Calculated properties

In the lab, SnF2 (P212121) shows a volume of 18.11 Å³/atom (diffraction). According to SevenNet-0 (machine-learned potential), SnF2 (space group P41212) has a V/N of 19.3 Å3/atom.
According to SevenNet-l3i5 (machine-learned potential), Al₆As₅P (space group No. 157) has a V/N of 23.0 Å3/atom.